When InBPSb (#25) is calculated with PET-OMAD-S (machine-learned potential), the volume is 21.2 Å³/atom.

In experiments on CdTe (F-43m), the volume is 34.01 Å³/atom (diffraction). We ran r²SCAN on CdTe and found that its volume is 35.0 Å³/atom.